First-principles data

Within DFT (PBE), CuRe3Ta4 in Im-3m is found to have a net spin moment of 0.00 μ_B/atom. Tl2O in P-3m1 was studied in r2SCAN+rVV10, where its cell volume per atom equals 22.8 Å3/atom. Experimentally, Tl2O (R-3m) has a volume of 22.51 Å³/atom (diffraction). Within optB86b-vdW, La2TeI2 in R-3m is found to have a cell volume per atom of 38.1 Å3/atom. ScFeZn4O7 in R3m was studied in r2SCAN+U, where its maximum atomic magnetic moment μ_max equals 3.75 Bohr magnetons, its μ_0M_s equals 0.00 T and its energy change from FM to the most stable non-FM ordering equals -243 meV per magnetic atom. LiPrPtSn in F-43m was studied in DFT (PBEsol), where its PBEsol band gap excluding f states (at the Hubbard-I valence) equals 0.7 eV. TaLaON2 in Fmmm was studied in HSE06 hybrid DFT, where its net spin moment equals 0.00 μ_B/atom. InPt2K2 in P4/mbm was studied in r2SCAN meta-GGA, where its cell volume per atom equals 25.6 Å3/atom. Within r2SCAN meta-GGA, AgAsSeS in Pc is found to have a theoretical density of 5.41 g cm⁻³, a signed distance to the hull of all other phases (positive above) of 25 meV atom⁻¹ and a cohesive energy (E_coh) of 2.94 eV per atom. Within DFT (PBEsol), Ta3WC3 in R3m (compare: mixture) is found to have a PBEsol band gap of 0.00 eV. MnLuO3 in Pnma was studied in r2SCAN+U+rVV10, where its cell volume per atom equals 10.9 Å3/atom. Experiment gives MnLuO3 (P63cm) a volume of 11.98 Å³/atom (diffraction). Al2Gd in P6_3/mmc was studied in r2SCAN meta-GGA, where its theoretical density equals 5.70 g cm⁻³, its signed distance to the hull of all other phases (positive above) equals 21 meV atom⁻¹, its cohesive energy (E_coh) equals 4.28 eV per atom and its density of states at the Fermi level equals 0.49 per eV per atom. Experiment gives Al2Gd (Fd-3m) a density of 5.689 g/cm³ (X-ray density). Co9Cu2O11 in C2/m was studied in r2SCAN+U, where its E_form equals -1.13 eV per atom. Within DFT (PBE), HfVW in P3m1 is found to have a theoretical density of 13.13 g cm⁻³, a signed distance to the hull of all other phases (positive above) of 4 meV atom⁻¹, a cohesive energy (E_coh) of 6.81 eV per atom and a density of states at the Fermi level of 1.20 per eV per atom. Within HSE06 hybrid DFT, MgClF in Pmmn is found to have a computed VBM–CBM gap of 5.90 eV. Within r2SCAN+U, VLiO3 in C2 is found to have a cell volume per atom of 13.4 Å3/atom. Within r2SCAN meta-GGA, ZrH in P-43n (no spin) is found to have a theoretical density of 6.15 g cm⁻³, a cohesive energy (E_coh) of 4.43 eV per atom and a density of states at the Fermi level of 0.33 per eV per atom. LaAgF4 in I4/mcm was studied in r2SCAN meta-GGA, where its E_form equals -3.33 eV per atom. Within r2SCAN meta-GGA, BeRe6B2 in Fddd is found to have a theoretical density of 18.16 g cm⁻³, a signed distance to the hull of all other phases (positive above) of 7 meV atom⁻¹, a cohesive energy (E_coh) of 7.10 eV per atom and a density of states at the Fermi level of 0.52 per eV per atom. Within r2SCAN meta-GGA, NbMgNa3O5 in P2/c is found to have an E_form of -2.52 eV per atom. Within r2SCAN meta-GGA, TiLi2N2 in P-3m1 is found to have an E_form of -1.23 eV per atom. MgTeS3O12 in R3 was studied in HSE06 hybrid DFT, where its computed VBM–CBM gap equals 4.89 eV. VO in P3m1 was studied in r2SCAN+U, where its maximum atomic magnetic moment μ_max equals 2.18 Bohr magnetons and its μ_0M_s equals 0.00 T. PbFCl-type YSF was studied in HSE06 hybrid DFT, where its computed minimum direct band gap equals 2.24 eV, its theoretical density equals 4.80 g cm⁻³ and its signed distance to the hull of all other phases (positive above) equals 3 meV atom⁻¹. As measured, it has a density of 4.79 g/cm³ (tetragonal PbFCl type, X-ray density). Within vdW-DF-cx, Mg(OH)2·H2O in C2 is found to have a computed minimum direct band gap of 3.63 eV. Within r2SCAN+U, Co8Ba8O23 in P1 is found to have an E_form of -1.95 eV per atom. OsMn3 in Cmcm was studied in r2SCAN meta-GGA, where its net spin moment equals 0.90 μ_B/atom. Within r2SCAN meta-GGA, NiHfP in Pnma is found to have a theoretical density of 10.84 g cm⁻³, a cohesive energy (E_coh) of 5.91 eV per atom and a density of states at the Fermi level of 0.44 per eV per atom. Within HSE06 hybrid DFT, powellite (MoCaO4) is found to have a cell volume per atom of 13.1 Å3/atom. Measurements on it find a volume of 12.98 Å³/atom (diffraction). Within r2SCAN+rVV10, AuBr in P4_2/ncm is found to have a shear modulus of elasticity of 8 GPa and a tensile modulus of 22 GPa. Within r2SCAN meta-GGA, TiLi3RbO4 in P-1 is found to have a theoretical density of 3.15 g cm⁻³, a signed distance to the hull of all other phases (positive above) of 34 meV atom⁻¹ and a cohesive energy (E_coh) of 4.87 eV per atom. ZrTeBr6 in C2 was studied in optB86b-vdW, where its net spin moment equals 0.00 μ_B/atom. Within r2SCAN meta-GGA, MnI2O6 in P2_1 is found to have a max. AM spin splitting of 0.13 eV, a mean altermagnetic band splitting of 0.033 eV and an E(lowest non-altermagnetic order) − E(lowest altermagnetic order) of 1.6 meV per magnetic atom.